First-principles data

MACE-MPA-0 (machine-learned potential) predicts that Al8Eu2GeRh2Si3 (No. 107) has a mean atomic volume of 18.2 Å³ per atom.
DFT-PBEsol gives Cd2Hg4S5Te (No. 143) a mean atomic volume of 26.7 Å³ per atom.
r2SCAN+D3(BJ) predicts that N2TiW (No. 156) has a mean atomic volume of 11.8 Å³ per atom.
DFT-PBEsol predicts that ZrIrAs (Imm2) has a mean atomic volume of 17.0 Å³ per atom.
DFT-PBEsol predicts that Al2Au2LaZn (No. 164) has a mean atomic volume of 19.7 Å³ per atom.
DFT-PBEsol predicts that Sc3AuGa2 (P4/mmm) has a mean atomic volume of 18.5 Å³ per atom.
DFT-PBEsol predicts that Au3CuSc4 (No. 123) has a mean atomic volume of 18.3 Å³ per atom.
r2SCAN+D3(BJ)-ATM gives Li3O4Ta (No. 12) a mean atomic volume of 9.2 Å³ per atom. Experiment gives Li3O4Ta (C2/c) a volume of 9.43 Å³/atom (293 K, diffraction).
PET-OMat-S (machine-learned potential) predicts that CrMnRuSb (F-43m) has a mean atomic volume of 14.8 Å³ per atom.
PET-OMat-S (machine-learned potential) gives CsRbLi2Cd2Te4 (C222) a mean atomic volume of 34.5 Å³ per atom.
DFT-r2SCAN gives Nb8Sn (No. 139) a mean atomic volume of 18.4 Å³ per atom.
PET-OMAD-S (machine-learned potential) predicts that Pd5Pt (No. 187) has a mean atomic volume of 14.7 Å³ per atom.
r2SCAN+rVV10 predicts that Cr4V5Zn (No. 123) has a mean atomic volume of 12.4 Å³ per atom.
DFT-PBEsol predicts that Au3Cu2Zr3 (No. 189) has a mean atomic volume of 17.5 Å³ per atom.
DFT-PBEsol predicts that AlCu4La (No. 65) has a mean atomic volume of 15.9 Å³ per atom.
DFT-HSE06 predicts that Cd4MgSTe4 (No. 1) has a mean atomic volume of 32.7 Å³ per atom.
DFT-PBEsol predicts that NbNi2Al (P4/mmm) has a mean atomic volume of 12.7 Å³ per atom.
PET-OMat-S (machine-learned potential) predicts that Cu2Ni5 (No. 12) has a mean atomic volume of 11.0 Å³ per atom.
PET-OMAD-S (machine-learned potential) gives Si6TaVW (No. 42) a mean atomic volume of 13.5 Å³ per atom.
r2SCAN+D3(BJ) predicts that AlGaSn2Te2 (No. 10) has a mean atomic volume of 32.3 Å³ per atom.
DFT-HSE06 gives Al2As7Ga6Sb (No. 8) a mean atomic volume of 23.6 Å³ per atom.
DFT-PBEsol gives Ca2Cu4Mg (No. 140) a mean atomic volume of 20.0 Å³ per atom.
PET-MAD-S 1.6 (machine-learned potential) gives Al4N5Sc (No. 44) a mean atomic volume of 11.2 Å³ per atom.
DFT-PBEsol gives Co2Mo3Rh2Ta (No. 42) a mean atomic volume of 13.7 Å³ per atom.